First-principles data

Pt7Cu (space group Fm-3m), Re substituting for Pt (next to 12 Pt), 1 in 28 by PET-MAD-S 1.6 (machine-learned potential) => substitution energy -0.84 eV
CuIn3Sr (space group I4mm) by MACE-MPA-0 (machine-learned potential) => elastic constant C44 25.39 GPa, Poisson's ratio (Hill average) 0.303, longitudinal speed of sound in a polycrystal 3.302 km/s, transverse speed of sound in a polycrystal 1.755 km/s, elastic Debye temperature 198.2 K
SnHg3Se4 (space group I-42m), (100) surface, 15.7 Å film by r2SCAN => ionization energy 4.76 eV
InMg2N(11-20) surface (space group R-3m), slab thickness = 4.8 Å by r²SCAN+D3(BJ)-ATM => surface energy 1.42 J/m2
beta-OPb (space group Pbcm) by rSCAN (remark: doubtful: it includes the strain energy of another functional's geometry) => energy of formation -1.25 eV/atom; vs observed: formation enthalpy -217.3 kJ/mol (at 298 K)
CdS3Zn2 (space group Cmc2_1) by LDA => calculated smallest direct gap 1.456 eV
TaC (space group P63/mmc), Mo substituting for Ta, 1 in 18 by rev-vdW-DF2 => density of states within about 0.4 eV of the Fermi level 0.407 states/eV per atom
Ca3MgO4 (space group P4/mmm), neutral Mg-on-Ca antisite (site 2 of 2), 32-atom cell, from the pure elements by MACE-MPA-0 (machine-learned potential) => defect formation energy 0.83 eV
chalcopyrite AgInSe2 (space group I-42d), substitutional bismuth on the silver site (Bi_Ag), 1/8 substitution by HSE06 (remark: doubtful: it includes the strain energy of another functional's geometry) => substitution energy 2.74 eV
LaAlWO6 (space group P312), (11-20) surface, 10.1 Å film by PBEsol => electron affinity 4.30 eV
HfSi2Zr (space group Amm2), substitutional gallium on the silicon site (Ga_Si) (next to 4 Hf, 2 Si and 3 Zr), 1/12 substitution by optB88-vdW (remark: doubtful: it includes the strain energy of another functional's geometry) => substitution energy 0.21 eV
Al2CaPo4 (space group I422) by PET-MAD-S 1.6 (machine-learned potential) => volume 34.5 Å³/atom
STi (space group P6_3/mmc) by AM05 => density of states within about 0.2 eV of the Fermi level 0.630 states/eV per atom, mean Fermi velocity 2.777 10⁵ m/s
GaNi14Ta (space group P4/mmm), neutral vacancy on the nickel sublattice (V_Ni) (site 2 of 5), 32 atoms per supercell, pure elements as reference by r²SCAN+rVV10 => defect formation energy 1.23 eV
CSi2(100) surface (space group I-4m2), slab thickness = 9.7 Å by r2SCAN => mean distance to the nearest neighbour 1.943 Å, distance between the film's outermost nuclei 9.362 Å, shortest distance between two atoms 1.813 Å
Mo2V(001) surface (space group C2/m), slab thickness = 8.7 Å by HSE06 (remark: doubtful: it includes the strain energy of another functional's geometry) => surface energy 3.14 J/m2
InSb, substitutional calcium on the indium site (Ca_In), 1/16 substitution by SevenNet-l3i5 (machine-learned potential) => substitution energy -0.70 eV
CuGeTi(11-20) surface (space group P6_3mc), slab thickness = 4.1 Å by HSE06 => work function 4.24 eV
tetradymite-type Bi2SeTe2 by HSE06+D3(BJ) => calculated widest gap near the Fermi level 0.799 eV, calculated gap between filled and empty levels 0.799 eV; vs observed: band gap 0.3 eV (kawazulite, rhombohedral tetradymite-type, single crystal, 295 K, infrared reflectance with Kramers-Kronig analysis)
BaAu2Ga2 (space group I4/mmm) by r2SCAN => volume 23.2 Å³/atom
AuC2Mn4Si (space group P-6m2) by PBEsol => density of states within about 0.4 eV of the Fermi level 0.656 states/eV per atom, spin polarisation near the Fermi level -12.67 %, largest spin moment on one atom 2.114 μB
Ga2In2Mg7 (space group C2/m), substitutional lead on the indium site (Pb_In), 1/6 substitution by HSE06 (remark: doubtful: it includes the strain energy of another functional's geometry) => substitution energy 0.15 eV
Ba4Bi3SbZn2 (space group Cm) by PBEsol => volume 36.4 Å³/atom
tetragonal GeP by optB88-vdW => density of states within about 0.4 eV of the Fermi level 0.253 states/eV per atom
TiW3 (space group Fm-3m), neutral titanium-on-tungsten antisite (Ti_W) (next to 8 W), supercell of 32 atoms by r2SCAN => mean outward shift of the defect site's first shell of neighbours 0.025 Å, largest shift of a host atom 0.025 Å
Co5Ag3 (space group P1), Cd substituting for Ag (next to 6 Ag and 6 Co), 1 in 12 by optPBE-vdW (remark: doubtful: it includes the strain energy of another functional's geometry) => substitution energy -0.12 eV
In3Pt2 (space group P-3m1), substitutional beryllium on the indium site (Be_In) (11-fold site), 1/18 substitution by MACE-MPA-0 (machine-learned potential) => substitution energy 0.85 eV
NbO9Sr3Ti2 (space group P-3m1), substitutional chlorine on the oxygen site (Cl_O) (next to 2 Ti), 1/27 substitution by PBEsol => density of states within about 0.4 eV of the Fermi level 0.209 states/eV per atom
In2O5Ti (space group Cmcm), neutral vacancy on the titanium sublattice (V_Ti), supercell of 32 atoms by r²SCAN+D3(BJ)-ATM => net spin moment of the cell 2 μB, largest spin moment on one atom 0.619 μB
P (space group P-3m1), 2D slab, layer number N = 1 by TASK => electron affinity 3.74 eV
AlNbTiW (space group F-43m), neutral tungsten-on-niobium antisite (W_Nb), 32 atoms per supercell, pure elements as reference by TPSS (remark: doubtful: it includes the strain energy of another functional's geometry) => defect formation energy 0.44 eV
Au6Ba2Sr (space group P6/mmm) by WC => calculated band gap 0.00 eV